DFT results

Q: What does r2SCAN give for AlZnCo6 (P4/mmm)?
A: The magnetic moment per atom is 1.28 Bohr magnetons per atom.

Q: What does r2SCAN give for Ir2Ni2BaRb3O12 (R3m)?
A: The cell volume per atom is 13.7 Å³ per atom.

Task: estimate the r2SCAN result for the (001) surface of Ca2Fe3IrSi4 (P1).
Answer: work function Φ 2.14 eV

Q: What does LDA give for dicobalt silicide (Co2Si) (Pnma) (compare: mixture)?
A: The LDA equilibrium volume is 9.98 Å³ per atom, the E_f (LDA) is -0.584 eV per atom and the maximum local magnetic moment (LDA) is 0.19 μ_B.
When Co2Si (Pnma) is measured, the volume is 10.89 Å³/atom (diffraction) and the formation enthalpy is -27.6 kcal/mol (298 K, listed as formation energy).

Q: What does r2SCAN give for Sn2PtMg (I4/mmm)?
A: The magnetic moment per atom is 0.00 Bohr magnetons per atom.

Task: estimate the r2SCAN result for AuRu3Sc (P-3m1).
Answer: density ρ 11.31 g cm⁻³, E_hull (compound itself excluded from the hull) 270 meV/atom, E_coh 5.39 eV per atom and DOS(E_F) 0.55 per eV per atom

Q: What does r2SCAN give for AlInO3 (C2/m)?
A: The magnetic moment per atom is 0.00 Bohr magnetons per atom.

Q: What does r²SCAN+rVV10 give for CuAl2SbO6 (P-1)?
A: The formation energy from the elements is -2.31 eV per atom.